DFT results

Crystal  Space group  System  lab value  Theory  Result
rhombohedral TiNb2W2C5  R-3m, no. 166  spin-orbit: if heavy  -  Eliashberg theory (on r2SCAN's linear response, with PBEsol's spin-orbit correction)  superconducting temperature by isotropic Eliashberg theory 7.5 K; superconducting temperature by anisotropic Eliashberg theory in r2SCAN, with any correction for spin-orbit coupling 9.2 K; electron-phonon coupling λ 0.70; logarithmic mean energy of the phonons that couple in r2SCAN, with any correction for spin-orbit coupling 27.6 meV; Sommerfeld coefficient γ in r2SCAN, with any correction for spin-orbit coupling 10.76 mJ/(mol K²); London penetration depth without defects in r2SCAN, with any correction for spin-orbit coupling 85 nm
rhombohedral Nb3Mo2B12  R-3m, no. 166  spin-orbit: if heavy  -  isotropic Eliashberg theory in r2SCAN  superconducting temperature by isotropic Eliashberg theory 3.2 K
tetragonal BaAl2Ge2  I4/mmm, no. 139  -  -  isotropic Eliashberg theory in r2SCAN  superconducting temperature by isotropic Eliashberg theory 0.0 K
tetragonal V5WSi2  P-4m2, no. 115  -  -  isotropic Eliashberg theory in PBEsol  superconducting temperature by isotropic Eliashberg theory 23.4 K
orthorhombic CaC7  Cmmm, no. 65  spin-orbit: if heavy  -  isotropic Eliashberg theory in r2SCAN  superconducting temperature by isotropic Eliashberg theory 17.3 K
tetragonal BaTiNb2N4  P4/nmm, no. 129  spin-orbit: if heavy  -  isotropic Eliashberg theory in r2SCAN  superconducting temperature by isotropic Eliashberg theory 3.5 K
Nb6IrSi  Pm-3  spin-orbit: if heavy  -  Eliashberg theory (on r2SCAN's linear response, with PBEsol's spin-orbit correction)  superconducting temperature by isotropic Eliashberg theory 18.6 K; superconducting temperature by anisotropic Eliashberg theory in r2SCAN, with any correction for spin-orbit coupling 18.6 K; electron-phonon coupling λ 1.31; logarithmic mean energy of the phonons that couple in r2SCAN, with any correction for spin-orbit coupling 17.4 meV; Sommerfeld coefficient γ in r2SCAN, with any correction for spin-orbit coupling 47.48 mJ/(mol K²); London penetration depth without defects in r2SCAN, with any correction for spin-orbit coupling 91 nm
CaAuSi3  I4mm  spin-orbit: if heavy  -  Eliashberg theory (on r2SCAN's linear response, with PBEsol's spin-orbit correction)  superconducting temperature by isotropic Eliashberg theory 2.4 K; superconducting temperature by anisotropic Eliashberg theory in r2SCAN, with any correction for spin-orbit coupling 2.7 K; electron-phonon coupling λ 0.60; logarithmic mean energy of the phonons that couple in r2SCAN, with any correction for spin-orbit coupling 16.2 meV; Sommerfeld coefficient γ in r2SCAN, with any correction for spin-orbit coupling 4.54 mJ/(mol K²); London penetration depth without defects in r2SCAN, with any correction for spin-orbit coupling 47 nm
trigonal Be3AlTi4N7  P3m1, no. 156  -  -  isotropic Eliashberg theory in r2SCAN  superconducting temperature by isotropic Eliashberg theory 7.0 K
La3Al  Pm-3m  -  superconducting temperature = 6.06 K (roughly, by heat capacity, on a single crystal)  isotropic Eliashberg theory in r2SCAN  superconducting temperature by isotropic Eliashberg theory 16.0 K
BaWRe2N6  Amm2  spin-orbit: if heavy  -  Eliashberg theory (on r2SCAN's linear response, with PBEsol's spin-orbit correction)  superconducting temperature by isotropic Eliashberg theory 7.7 K; superconducting temperature by anisotropic Eliashberg theory in r2SCAN, with any correction for spin-orbit coupling 8.5 K; electron-phonon coupling λ 0.73; logarithmic mean energy of the phonons that couple in r2SCAN, with any correction for spin-orbit coupling 26.0 meV; Sommerfeld coefficient γ in r2SCAN, with any correction for spin-orbit coupling 22.37 mJ/(mol K²); London penetration depth without defects in r2SCAN, with any correction for spin-orbit coupling 116 nm
hexagonal Sc2Os3Al  P6_3/mmc, no. 194  -  -  isotropic Eliashberg theory in r2SCAN  superconducting temperature by isotropic Eliashberg theory 7.8 K